Computed values

1. Zn4InPS4 [No. 36], temperature: 300: Boltzmann equation in PET-MAD, on a structure that the potential relaxed and DFT didn't relative coherence contribution to the lattice thermal conductivity at room temperature (BTE, machine-learned potential) 1.00 %, proportion of heat-carrying phonon scattering due to 4-phonon interactions at room temperature (Peierls-Boltzmann equation, machine-learning force field) 16.0 %, mean free path above which phonons carry half of the heat at room temperature (Boltzmann transport, machine-learned potential) 328.7 nm, a-axis lattice thermal conductivity at room temperature (BTE, machine-learned potential) 16.60 W/m·K, bb component of the lattice thermal conductivity tensor at room temperature (BTE with MLIP force constants) 19.93 W/m·K, lattice thermal conductivity along the c axis at room temperature (BTE, MLIP) 18.99 W/m·K
2. ordered Mg0.5Cd0.5S [No. 160], temperature: 300: Boltzmann equation in PET-MAD, on a structure that the potential relaxed and DFT didn't relative coherence contribution to the lattice thermal conductivity at room temperature (BTE, machine-learned potential) 1.33 %, proportion of heat-carrying phonon scattering due to 4-phonon interactions at room temperature (Peierls-Boltzmann equation, machine-learning force field) 15.2 %, mean free path above which phonons carry half of the heat at room temperature (Boltzmann transport, machine-learned potential) 44.8 nm, a-axis lattice thermal conductivity at room temperature (BTE, machine-learned potential) 11.61 W/m·K, bb component of the lattice thermal conductivity tensor at room temperature (BTE with MLIP force constants) 11.61 W/m·K, lattice thermal conductivity along the c axis at room temperature (BTE, MLIP) 4.60 W/m·K
3. CuPdO2 [P2/m], temperature: 300: Boltzmann equation in PET-OMat, on a structure that the potential relaxed and DFT didn't relative coherence contribution to the lattice thermal conductivity at room temperature (BTE, machine-learned potential) 0.64 %, proportion of heat-carrying phonon scattering due to 4-phonon interactions at room temperature (Peierls-Boltzmann equation, machine-learning force field) 8.0 %, mean free path above which phonons carry half of the heat at room temperature (Boltzmann transport, machine-learned potential) 80.5 nm, a-axis lattice thermal conductivity at room temperature (BTE, machine-learned potential) 23.70 W/m·K, bb component of the lattice thermal conductivity tensor at room temperature (BTE with MLIP force constants) 31.39 W/m·K, lattice thermal conductivity along the c axis at room temperature (BTE, MLIP) 27.84 W/m·K
4. Rb2CdZnP2 [Pmma], temperature: 300: Boltzmann equation in PET-MAD, on a structure that the potential relaxed and DFT didn't relative coherence contribution to the lattice thermal conductivity at room temperature (BTE, machine-learned potential) 4.24 %, proportion of heat-carrying phonon scattering due to 4-phonon interactions at room temperature (Peierls-Boltzmann equation, machine-learning force field) 14.8 %, mean free path above which phonons carry half of the heat at room temperature (Boltzmann transport, machine-learned potential) 12.9 nm, a-axis lattice thermal conductivity at room temperature (BTE, machine-learned potential) 1.30 W/m·K, bb component of the lattice thermal conductivity tensor at room temperature (BTE with MLIP force constants) 3.13 W/m·K, lattice thermal conductivity along the c axis at room temperature (BTE, MLIP) 2.61 W/m·K
5. ZnGeP2 [P-4m2], temperature: 300, grain: 20: Boltzmann equation in PET-MAD, on a structure that the potential relaxed and DFT didn't relative coherence contribution to the lattice thermal conductivity at room temperature (BTE, machine-learned potential) 0.00 %, proportion of heat-carrying phonon scattering due to 4-phonon interactions at room temperature (Peierls-Boltzmann equation, machine-learning force field) 11.0 %, mean free path above which phonons carry half of the heat at room temperature (Boltzmann transport, machine-learned potential) 468.0 nm, a-axis lattice thermal conductivity at room temperature (BTE, machine-learned potential) 52.00 W/m·K, bb component of the lattice thermal conductivity tensor at room temperature (BTE with MLIP force constants) 52.00 W/m·K, lattice thermal conductivity along the c axis at room temperature (BTE, MLIP) 47.03 W/m·K [observed: ZnGeP2 (I-42d): thermal conductivity = 35 W/(m K) (single crystal, in the basal plane), thermal conductivity = 36 W/(m K) (along c, 300 K)]
6. Zn3BeS4 [No. 215], temperature: 300: Boltzmann equation in PET-MAD, on a structure that the potential relaxed and DFT didn't relative coherence contribution to the lattice thermal conductivity at room temperature (BTE, machine-learned potential) 1.35 %, proportion of heat-carrying phonon scattering due to 4-phonon interactions at room temperature (Peierls-Boltzmann equation, machine-learning force field) 8.8 %, mean free path above which phonons carry half of the heat at room temperature (Boltzmann transport, machine-learned potential) 154.4 nm, a-axis lattice thermal conductivity at room temperature (BTE, machine-learned potential) 19.86 W/m·K, bb component of the lattice thermal conductivity tensor at room temperature (BTE with MLIP force constants) 19.86 W/m·K, lattice thermal conductivity along the c axis at room temperature (BTE, MLIP) 19.86 W/m·K
7. Ba3PbMn3O10 [No. 36], temperature: 300: Boltzmann equation in PET-OMat, on a structure that the potential relaxed and DFT didn't relative coherence contribution to the lattice thermal conductivity at room temperature (BTE, machine-learned potential) 37.37 %, proportion of heat-carrying phonon scattering due to 4-phonon interactions at room temperature (Peierls-Boltzmann equation, machine-learning force field) 13.2 %, mean free path above which phonons carry half of the heat at room temperature (Boltzmann transport, machine-learned potential) 4.9 nm, a-axis lattice thermal conductivity at room temperature (BTE, machine-learned potential) 1.29 W/m·K, bb component of the lattice thermal conductivity tensor at room temperature (BTE with MLIP force constants) 0.65 W/m·K, lattice thermal conductivity along the c axis at room temperature (BTE, MLIP) 1.16 W/m·K
8. Ga3AsTe3 [No. 38], temperature: 300: Boltzmann equation in PET-MAD, on a structure that the potential relaxed and DFT didn't relative coherence contribution to the lattice thermal conductivity at room temperature (BTE, machine-learned potential) 2.00 %, proportion of heat-carrying phonon scattering due to 4-phonon interactions at room temperature (Peierls-Boltzmann equation, machine-learning force field) 18.0 %, mean free path above which phonons carry half of the heat at room temperature (Boltzmann transport, machine-learned potential) 17.5 nm, a-axis lattice thermal conductivity at room temperature (BTE, machine-learned potential) 4.23 W/m·K, bb component of the lattice thermal conductivity tensor at room temperature (BTE with MLIP force constants) 1.94 W/m·K, lattice thermal conductivity along the c axis at room temperature (BTE, MLIP) 1.37 W/m·K
9. ordered Ba0.25Ca0.75O [No. 166], temperature: 300: Boltzmann equation in PET-MAD, on a structure that the potential relaxed and DFT didn't relative coherence contribution to the lattice thermal conductivity at room temperature (BTE, machine-learned potential) 28.41 %, proportion of heat-carrying phonon scattering due to 4-phonon interactions at room temperature (Peierls-Boltzmann equation, machine-learning force field) 7.3 %, mean free path above which phonons carry half of the heat at room temperature (Boltzmann transport, machine-learned potential) 18.1 nm, a-axis lattice thermal conductivity at room temperature (BTE, machine-learned potential) 2.08 W/m·K, bb component of the lattice thermal conductivity tensor at room temperature (BTE with MLIP force constants) 2.08 W/m·K, lattice thermal conductivity along the c axis at room temperature (BTE, MLIP) 2.04 W/m·K
10. NpTi2O6 [C2/m], temperature: 300: Boltzmann equation in PET-OMat, on a structure that the potential relaxed and DFT didn't relative coherence contribution to the lattice thermal conductivity at room temperature (BTE, machine-learned potential) 12.00 %, proportion of heat-carrying phonon scattering due to 4-phonon interactions at room temperature (Peierls-Boltzmann equation, machine-learning force field) 10.0 %, mean free path above which phonons carry half of the heat at room temperature (Boltzmann transport, machine-learned potential) 40.4 nm, a-axis lattice thermal conductivity at room temperature (BTE, machine-learned potential) 3.60 W/m·K, bb component of the lattice thermal conductivity tensor at room temperature (BTE with MLIP force constants) 5.62 W/m·K, lattice thermal conductivity along the c axis at room temperature (BTE, MLIP) 3.61 W/m·K
11. CuPd3O4 [No. 58], temperature: 300: Boltzmann equation in PET-MAD, on a structure that the potential relaxed and DFT didn't relative coherence contribution to the lattice thermal conductivity at room temperature (BTE, machine-learned potential) 1.00 %, proportion of heat-carrying phonon scattering due to 4-phonon interactions at room temperature (Peierls-Boltzmann equation, machine-learning force field) 8.0 %, mean free path above which phonons carry half of the heat at room temperature (Boltzmann transport, machine-learned potential) 107.0 nm, a-axis lattice thermal conductivity at room temperature (BTE, machine-learned potential) 32.10 W/m·K, bb component of the lattice thermal conductivity tensor at room temperature (BTE with MLIP force constants) 34.31 W/m·K, lattice thermal conductivity along the c axis at room temperature (BTE, MLIP) 38.69 W/m·K
12. V2SbAsO10 [No. 81], temperature: 300: Boltzmann equation in PET-MAD, on a structure that the potential relaxed and DFT didn't relative coherence contribution to the lattice thermal conductivity at room temperature (BTE, machine-learned potential) 14.91 %, proportion of heat-carrying phonon scattering due to 4-phonon interactions at room temperature (Peierls-Boltzmann equation, machine-learning force field) 11.2 %, mean free path above which phonons carry half of the heat at room temperature (Boltzmann transport, machine-learned potential) 11.8 nm, a-axis lattice thermal conductivity at room temperature (BTE, machine-learned potential) 3.47 W/m·K, bb component of the lattice thermal conductivity tensor at room temperature (BTE with MLIP force constants) 3.47 W/m·K, lattice thermal conductivity along the c axis at room temperature (BTE, MLIP) 1.12 W/m·K
13. Cs3Cu2AuP2 [No. 12], temperature: 300: Boltzmann equation in PET-MAD, on a structure that the potential relaxed and DFT didn't relative coherence contribution to the lattice thermal conductivity at room temperature (BTE, machine-learned potential) 26.00 %, proportion of heat-carrying phonon scattering due to 4-phonon interactions at room temperature (Peierls-Boltzmann equation, machine-learning force field) 31.0 %, mean free path above which phonons carry half of the heat at room temperature (Boltzmann transport, machine-learned potential) 4.3 nm, a-axis lattice thermal conductivity at room temperature (BTE, machine-learned potential) 0.53 W/m·K, bb component of the lattice thermal conductivity tensor at room temperature (BTE with MLIP force constants) 0.49 W/m·K, lattice thermal conductivity along the c axis at room temperature (BTE, MLIP) 0.55 W/m·K
14. YScTe2Se2 [No. 2], temperature: 300: Boltzmann equation in PET-MAD, on a structure that the potential relaxed and DFT didn't relative coherence contribution to the lattice thermal conductivity at room temperature (BTE, machine-learned potential) 22.97 %, proportion of heat-carrying phonon scattering due to 4-phonon interactions at room temperature (Peierls-Boltzmann equation, machine-learning force field) 7.5 %, mean free path above which phonons carry half of the heat at room temperature (Boltzmann transport, machine-learned potential) 15.0 nm, a-axis lattice thermal conductivity at room temperature (BTE, machine-learned potential) 1.01 W/m·K, bb component of the lattice thermal conductivity tensor at room temperature (BTE with MLIP force constants) 1.18 W/m·K, lattice thermal conductivity along the c axis at room temperature (BTE, MLIP) 1.17 W/m·K
15. MgSiN2 [No. 33], temperature: 300: Boltzmann equation in PET-MAD, on a structure that the potential relaxed and DFT didn't relative coherence contribution to the lattice thermal conductivity at room temperature (BTE, machine-learned potential) 0.66 %, proportion of heat-carrying phonon scattering due to 4-phonon interactions at room temperature (Peierls-Boltzmann equation, machine-learning force field) 2.0 %, mean free path above which phonons carry half of the heat at room temperature (Boltzmann transport, machine-learned potential) 181.2 nm, a-axis lattice thermal conductivity at room temperature (BTE, machine-learned potential) 47.62 W/m·K, bb component of the lattice thermal conductivity tensor at room temperature (BTE with MLIP force constants) 51.20 W/m·K, lattice thermal conductivity along the c axis at room temperature (BTE, MLIP) 51.71 W/m·K
16. SrV2O3 [No. 164], temperature: 300: Boltzmann equation in PET-OMat, on a structure that the potential relaxed and DFT didn't relative coherence contribution to the lattice thermal conductivity at room temperature (BTE, machine-learned potential) 1.72 %, proportion of heat-carrying phonon scattering due to 4-phonon interactions at room temperature (Peierls-Boltzmann equation, machine-learning force field) 9.1 %, mean free path above which phonons carry half of the heat at room temperature (Boltzmann transport, machine-learned potential) 22.2 nm, a-axis lattice thermal conductivity at room temperature (BTE, machine-learned potential) 11.02 W/m·K, bb component of the lattice thermal conductivity tensor at room temperature (BTE with MLIP force constants) 11.02 W/m·K, lattice thermal conductivity along the c axis at room temperature (BTE, MLIP) 8.49 W/m·K
17. CuBe2AlSe4 [No. 82], temperature: 300: Boltzmann equation in PET-MAD, on a structure that the potential relaxed and DFT didn't relative coherence contribution to the lattice thermal conductivity at room temperature (BTE, machine-learned potential) 0.79 %, proportion of heat-carrying phonon scattering due to 4-phonon interactions at room temperature (Peierls-Boltzmann equation, machine-learning force field) 9.2 %, mean free path above which phonons carry half of the heat at room temperature (Boltzmann transport, machine-learned potential) 221.8 nm, a-axis lattice thermal conductivity at room temperature (BTE, machine-learned potential) 12.96 W/m·K, bb component of the lattice thermal conductivity tensor at room temperature (BTE with MLIP force constants) 12.96 W/m·K, lattice thermal conductivity along the c axis at room temperature (BTE, MLIP) 11.63 W/m·K
18. KBaCdGaTe4 [C2/c], temperature: 300: Boltzmann equation in PET-MAD, on a structure that the potential relaxed and DFT didn't relative coherence contribution to the lattice thermal conductivity at room temperature (BTE, machine-learned potential) 41.98 %, proportion of heat-carrying phonon scattering due to 4-phonon interactions at room temperature (Peierls-Boltzmann equation, machine-learning force field) 13.4 %, mean free path above which phonons carry half of the heat at room temperature (Boltzmann transport, machine-learned potential) 17.9 nm, a-axis lattice thermal conductivity at room temperature (BTE, machine-learned potential) 0.34 W/m·K, bb component of the lattice thermal conductivity tensor at room temperature (BTE with MLIP force constants) 0.37 W/m·K, lattice thermal conductivity along the c axis at room temperature (BTE, MLIP) 0.29 W/m·K
19. LiLuFeH6 [No. 216], temperature: 300: Boltzmann equation in PET-MAD, on a structure that the potential relaxed and DFT didn't relative coherence contribution to the lattice thermal conductivity at room temperature (BTE, machine-learned potential) 5.00 %, proportion of heat-carrying phonon scattering due to 4-phonon interactions at room temperature (Peierls-Boltzmann equation, machine-learning force field) 17.0 %, mean free path above which phonons carry half of the heat at room temperature (Boltzmann transport, machine-learned potential) 23.8 nm, a-axis lattice thermal conductivity at room temperature (BTE, machine-learned potential) 4.17 W/m·K, bb component of the lattice thermal conductivity tensor at room temperature (BTE with MLIP force constants) 4.17 W/m·K, lattice thermal conductivity along the c axis at room temperature (BTE, MLIP) 4.17 W/m·K
20. Cu2Mn2S3 [Cmc21], temperature: 300: Boltzmann equation in PET-OMat, on a structure that the potential relaxed and DFT didn't relative coherence contribution to the lattice thermal conductivity at room temperature (BTE, machine-learned potential) 8.41 %, proportion of heat-carrying phonon scattering due to 4-phonon interactions at room temperature (Peierls-Boltzmann equation, machine-learning force field) 20.8 %, mean free path above which phonons carry half of the heat at room temperature (Boltzmann transport, machine-learned potential) 13.9 nm, a-axis lattice thermal conductivity at room temperature (BTE, machine-learned potential) 2.24 W/m·K, bb component of the lattice thermal conductivity tensor at room temperature (BTE with MLIP force constants) 2.18 W/m·K, lattice thermal conductivity along the c axis at room temperature (BTE, MLIP) 1.36 W/m·K
21. CaHgO2 [No. 166], temperature: 300, grain: 20: Boltzmann equation in PET-MAD, on a structure that the potential relaxed and DFT didn't relative coherence contribution to the lattice thermal conductivity at room temperature (BTE, machine-learned potential) 1.22 %, proportion of heat-carrying phonon scattering due to 4-phonon interactions at room temperature (Peierls-Boltzmann equation, machine-learning force field) 6.6 %, mean free path above which phonons carry half of the heat at room temperature (Boltzmann transport, machine-learned potential) 36.6 nm, a-axis lattice thermal conductivity at room temperature (BTE, machine-learned potential) 12.05 W/m·K, bb component of the lattice thermal conductivity tensor at room temperature (BTE with MLIP force constants) 12.05 W/m·K, lattice thermal conductivity along the c axis at room temperature (BTE, MLIP) 16.57 W/m·K
22. CeHf7O16 [No. 5], temperature: 300: Boltzmann equation in PET-OMat, on a structure that the potential relaxed and DFT didn't relative coherence contribution to the lattice thermal conductivity at room temperature (BTE, machine-learned potential) 8.50 %, proportion of heat-carrying phonon scattering due to 4-phonon interactions at room temperature (Peierls-Boltzmann equation, machine-learning force field) 3.7 %, mean free path above which phonons carry half of the heat at room temperature (Boltzmann transport, machine-learned potential) 38.5 nm, a-axis lattice thermal conductivity at room temperature (BTE, machine-learned potential) 7.60 W/m·K, bb component of the lattice thermal conductivity tensor at room temperature (BTE with MLIP force constants) 5.09 W/m·K, lattice thermal conductivity along the c axis at room temperature (BTE, MLIP) 7.12 W/m·K
23. BaMg2V2O8 [No. 148], temperature: 300: Boltzmann equation in PET-MAD, on a structure that the potential relaxed and DFT didn't relative coherence contribution to the lattice thermal conductivity at room temperature (BTE, machine-learned potential) 12.82 %, proportion of heat-carrying phonon scattering due to 4-phonon interactions at room temperature (Peierls-Boltzmann equation, machine-learning force field) 8.6 %, mean free path above which phonons carry half of the heat at room temperature (Boltzmann transport, machine-learned potential) 8.1 nm, a-axis lattice thermal conductivity at room temperature (BTE, machine-learned potential) 4.02 W/m·K, bb component of the lattice thermal conductivity tensor at room temperature (BTE with MLIP force constants) 4.02 W/m·K, lattice thermal conductivity along the c axis at room temperature (BTE, MLIP) 1.92 W/m·K
24. AgScTe2 [No. 160], temperature: 300: Boltzmann equation in PET-MAD, on a structure that the potential relaxed and DFT didn't relative coherence contribution to the lattice thermal conductivity at room temperature (BTE, machine-learned potential) 5.01 %, proportion of heat-carrying phonon scattering due to 4-phonon interactions at room temperature (Peierls-Boltzmann equation, machine-learning force field) 15.1 %, mean free path above which phonons carry half of the heat at room temperature (Boltzmann transport, machine-learned potential) 40.9 nm, a-axis lattice thermal conductivity at room temperature (BTE, machine-learned potential) 2.02 W/m·K, bb component of the lattice thermal conductivity tensor at room temperature (BTE with MLIP force constants) 2.02 W/m·K, lattice thermal conductivity along the c axis at room temperature (BTE, MLIP) 1.20 W/m·K
25. RbZnGaAl2P4 [No. 160], temperature: 300: Boltzmann equation in PET-MAD, on a structure that the potential relaxed and DFT didn't relative coherence contribution to the lattice thermal conductivity at room temperature (BTE, machine-learned potential) 0.93 %, proportion of heat-carrying phonon scattering due to 4-phonon interactions at room temperature (Peierls-Boltzmann equation, machine-learning force field) 14.1 %, mean free path above which phonons carry half of the heat at room temperature (Boltzmann transport, machine-learned potential) 27.2 nm, a-axis lattice thermal conductivity at room temperature (BTE, machine-learned potential) 12.50 W/m·K, bb component of the lattice thermal conductivity tensor at room temperature (BTE with MLIP force constants) 12.50 W/m·K, lattice thermal conductivity along the c axis at room temperature (BTE, MLIP) 1.69 W/m·K
26. LaBO3 [P21/m], temperature: 300: Boltzmann equation in PET-MAD, on a structure that the potential relaxed and DFT didn't relative coherence contribution to the lattice thermal conductivity at room temperature (BTE, machine-learned potential) 33.00 %, proportion of heat-carrying phonon scattering due to 4-phonon interactions at room temperature (Peierls-Boltzmann equation, machine-learning force field) 9.0 %, mean free path above which phonons carry half of the heat at room temperature (Boltzmann transport, machine-learned potential) 13.3 nm, a-axis lattice thermal conductivity at room temperature (BTE, machine-learned potential) 1.39 W/m·K, bb component of the lattice thermal conductivity tensor at room temperature (BTE with MLIP force constants) 1.48 W/m·K, lattice thermal conductivity along the c axis at room temperature (BTE, MLIP) 1.07 W/m·K
27. Rb2TlSbTe3 [No. 198], temperature: 300: Boltzmann equation in PET-MAD, on a structure that the potential relaxed and DFT didn't relative coherence contribution to the lattice thermal conductivity at room temperature (BTE, machine-learned potential) 39.12 %, proportion of heat-carrying phonon scattering due to 4-phonon interactions at room temperature (Peierls-Boltzmann equation, machine-learning force field) 11.2 %, mean free path above which phonons carry half of the heat at room temperature (Boltzmann transport, machine-learned potential) 8.9 nm, a-axis lattice thermal conductivity at room temperature (BTE, machine-learned potential) 0.28 W/m·K, bb component of the lattice thermal conductivity tensor at room temperature (BTE with MLIP force constants) 0.28 W/m·K, lattice thermal conductivity along the c axis at room temperature (BTE, MLIP) 0.28 W/m·K
28. CaHf5TiTaCo7Sb8 [No. 160], temperature: 300: Boltzmann equation in PET-MAD, on a structure that the potential relaxed and DFT didn't relative coherence contribution to the lattice thermal conductivity at room temperature (BTE, machine-learned potential) 4.06 %, proportion of heat-carrying phonon scattering due to 4-phonon interactions at room temperature (Peierls-Boltzmann equation, machine-learning force field) 2.9 %, mean free path above which phonons carry half of the heat at room temperature (Boltzmann transport, machine-learned potential) 42.7 nm, a-axis lattice thermal conductivity at room temperature (BTE, machine-learned potential) 8.00 W/m·K, bb component of the lattice thermal conductivity tensor at room temperature (BTE with MLIP force constants) 8.00 W/m·K, lattice thermal conductivity along the c axis at room temperature (BTE, MLIP) 2.55 W/m·K
29. OsZnGe [No. 107], temperature: 300: Boltzmann equation in PET-MAD, on a structure that the potential relaxed and DFT didn't relative coherence contribution to the lattice thermal conductivity at room temperature (BTE, machine-learned potential) 1.23 %, proportion of heat-carrying phonon scattering due to 4-phonon interactions at room temperature (Peierls-Boltzmann equation, machine-learning force field) 7.7 %, mean free path above which phonons carry half of the heat at room temperature (Boltzmann transport, machine-learned potential) 12.2 nm, a-axis lattice thermal conductivity at room temperature (BTE, machine-learned potential) 7.40 W/m·K, bb component of the lattice thermal conductivity tensor at room temperature (BTE with MLIP force constants) 7.40 W/m·K, lattice thermal conductivity along the c axis at room temperature (BTE, MLIP) 7.52 W/m·K
30. Mg2ZnO3 [No. 71], temperature: 300: Boltzmann equation in PET-MAD, on a structure that the potential relaxed and DFT didn't relative coherence contribution to the lattice thermal conductivity at room temperature (BTE, machine-learned potential) 4.22 %, proportion of heat-carrying phonon scattering due to 4-phonon interactions at room temperature (Peierls-Boltzmann equation, machine-learning force field) 8.1 %, mean free path above which phonons carry half of the heat at room temperature (Boltzmann transport, machine-learned potential) 62.4 nm, a-axis lattice thermal conductivity at room temperature (BTE, machine-learned potential) 15.80 W/m·K, bb component of the lattice thermal conductivity tensor at room temperature (BTE with MLIP force constants) 13.81 W/m·K, lattice thermal conductivity along the c axis at room temperature (BTE, MLIP) 14.35 W/m·K
31. NaTa3Ir3CuSnGeSb2 [R3m], temperature: 300: Boltzmann equation in PET-MAD, on a structure that the potential relaxed and DFT didn't relative coherence contribution to the lattice thermal conductivity at room temperature (BTE, machine-learned potential) 1.51 %, proportion of heat-carrying phonon scattering due to 4-phonon interactions at room temperature (Peierls-Boltzmann equation, machine-learning force field) 5.0 %, mean free path above which phonons carry half of the heat at room temperature (Boltzmann transport, machine-learned potential) 30.7 nm, a-axis lattice thermal conductivity at room temperature (BTE, machine-learned potential) 7.45 W/m·K, bb component of the lattice thermal conductivity tensor at room temperature (BTE with MLIP force constants) 7.45 W/m·K, lattice thermal conductivity along the c axis at room temperature (BTE, MLIP) 1.93 W/m·K
32. GeO2 [No. 136], temperature: 300: Boltzmann equation in PET-MAD, on a structure that the potential relaxed and DFT didn't relative coherence contribution to the lattice thermal conductivity at room temperature (BTE, machine-learned potential) 0.69 %, proportion of heat-carrying phonon scattering due to 4-phonon interactions at room temperature (Peierls-Boltzmann equation, machine-learning force field) 2.6 %, mean free path above which phonons carry half of the heat at room temperature (Boltzmann transport, machine-learned potential) 53.0 nm, a-axis lattice thermal conductivity at room temperature (BTE, machine-learned potential) 37.16 W/m·K, bb component of the lattice thermal conductivity tensor at room temperature (BTE with MLIP force constants) 37.16 W/m·K, lattice thermal conductivity along the c axis at room temperature (BTE, MLIP) 58.41 W/m·K [observed: GeO2 (P42/mnm): thermal conductivity = 52.9 W/(m K) (film, 1100 nm, along c, 300 K, time-domain thermoreflectance)]